We ran DFT-LDA on hexagonal AlBe (P-6m2, no. 187) and found that its lattice constant a is 2.696 Å, its lattice constant c is 3.934 Å, its density is 2.413 g/cm³, its mean distance to the nearest neighbour is 2.508 Å and its shortest distance from Al to another atom is 2.508 Å.
When tetragonal SnZrSr2O6 (P4/mmm, no. 123) is calculated with DFT (PBEsol), the lattice constant a is 4.102 Å, the lattice constant c is 8.135 Å, the density is 5.837 g/cm³ and the mean distance to the nearest neighbour is 2.202 Å.
Experimentally, FeB (Pnma) has a = 5.493 Å (polycrystal, XRD, on the paper's own axes). Experimentally, unstrained FeB (Pnma) has a density of 6.75 g/cm³. When orthorhombic FeB (Pnma, no. 62) (+2% biaxial strain in the (010) plane) is calculated with DFT (PBEsol), the lattice constant a is 5.426 Å, the lattice constant b is 2.878 Å, the lattice constant c is 4.037 Å, the density is 7.023 g/cm³, the mean distance to the nearest neighbour is 1.950 Å and the shortest distance from Fe to its first shell of neighbours is 2.120 Å.
When orthorhombic Mg3AsBi (Cmme, no. 67) (at 1 GPa) is calculated with DFT (PBE), the lattice constant a is 8.306 Å, the lattice constant b is 9.878 Å, the lattice constant c is 6.482 Å, the density is 4.457 g/cm³, the mean distance to the nearest neighbour is 2.709 Å and the shortest distance from Bi to its first shell of neighbours is 2.939 Å.
We ran DFT (PBE) on CsScMo2O8 (P-3m1) (-0.5% uniaxial strain along [1-100]) and found that its lattice constant a is 5.861 Å, its lattice constant c is 8.412 Å, its density is 3.291 g/cm³, its mean distance to the nearest neighbour is 1.931 Å, its shortest distance from Sc to its first shell of neighbours is 2.100 Å and its longest distance from Sc to its first shell of neighbours is 2.104 Å.
We ran DFT (PBEsol) on orthorhombic NbZrHf2O8 (Amm2, no. 38) (+0.5% biaxial strain in the (010) plane) and found that its lattice constant a is 3.574 Å, its lattice constant b is 7.084 Å, its lattice constant c is 10.26 Å, its density is 8.558 g/cm³, its mean distance to the nearest neighbour is 2.049 Å and its shortest distance from Nb to its first shell of neighbours is 2.022 Å.
When TiSiO4 (Cmmm) is calculated with DFT (PBEsol), the lattice constant a is 6.239 Å, the lattice constant b is 6.294 Å, the lattice constant c is 2.786 Å, the density is 4.249 g/cm³, the mean distance to the nearest neighbour is 1.826 Å and the shortest distance from Ti to its first shell of neighbours is 1.913 Å.
We ran DFT-LDA on rhombohedral GaAlO3 (R3c, no. 161) and found that its lattice constant a is 4.851 Å, its lattice constant c is 13.09 Å, its density is 5.405 g/cm³, its mean distance to the nearest neighbour is 1.871 Å, its shortest distance from Ga to its first shell of neighbours is 1.902 Å and its longest distance from Ga to its first shell of neighbours is 2.072 Å.
We ran DFT (PBEsol) on ZnSiN2 (P3m1) and found that its lattice constant a is 3.044 Å, its lattice constant c is 5.210 Å, its density is 4.826 g/cm³ and its mean distance to the nearest neighbour is 1.781 Å.
When CuPt-ordered AlGaAs2 (R3m, no. 160) is calculated with DFT (PBE), the lattice constant a is 4.068 Å, the lattice constant c is 19.92 Å, the density is 4.303 g/cm³, the mean distance to the nearest neighbour is 2.487 Å, the shortest distance from As to its first shell of neighbours is 2.484 Å and the longest distance from As to its first shell of neighbours is 2.500 Å.
We ran DFT (PBEsol) on tetragonal In8PAs7 (I-42m, no. 121) and found that its lattice constant a is 6.068 Å, its lattice constant c is 24.23 Å, its density is 5.486 g/cm³, its mean distance to the nearest neighbour is 2.612 Å, its shortest distance from P to its first shell of neighbours is 2.566 Å and its longest distance from P to its first shell of neighbours is 2.566 Å.
We ran DFT (PBEsol) on trigonal TaTi2 (P3m1, no. 156) and found that its lattice constant a is 4.556 Å, its lattice constant c is 11.27 Å, its density is 9.074 g/cm³ and its mean distance to the nearest neighbour is 2.725 Å.
When rhombohedral Hf3Si3N8 (R3, no. 146) is calculated with DFT (PBEsol), the lattice constant a is 9.133 Å, the lattice constant c is 6.667 Å, the density is 7.569 g/cm³, the mean distance to the nearest neighbour is 1.803 Å, the shortest distance from Hf to its first shell of neighbours is 1.965 Å and the longest distance from Hf to its first shell of neighbours is 2.198 Å.
When orthorhombic Mo3W3B2P2 (Amm2, no. 38) is calculated with DFT (PBEsol), the lattice constant a is 3.071 Å, the lattice constant b is 9.760 Å, the lattice constant c is 8.438 Å, the density is 12.12 g/cm³, the mean distance to the nearest neighbour is 2.257 Å and the shortest distance from W to its first shell of neighbours is 2.303 Å.
When monoclinic CdGeI4 (Pm, no. 6) is calculated with PBE+D3(BJ), the lattice constant a is 7.296 Å, the lattice constant b is 4.235 Å, the lattice constant c is 20.59 Å, the density is 5.422 g/cm³, the mean distance to the nearest neighbour is 3.001 Å and the β of the conventional cell is 90.08 °.
Measurements on unstrained MnRb2F6 (cubic, Fm-3m) find a = 8.4 Å (form listed for 70-100 C, X-ray powder diffraction). Measurements on unstrained MnRb2F6 (cubic, K2PtCl6 type, Fm-3m) find a density of 3.7 g/cm³ (flotation). We ran DFT (PBEsol) on cubic MnRb2F6 (+1.6% biaxial strain in the (111) plane) and found that its lattice constant a is 8.517 Å, its density is 3.656 g/cm³, its mean distance to the nearest neighbour is 2.082 Å, its shortest distance from Mn to its first shell of neighbours is 1.822 Å, its longest distance from Mn to its first shell of neighbours is 1.822 Å and its strain normal to the (111) plane is -1.333 %.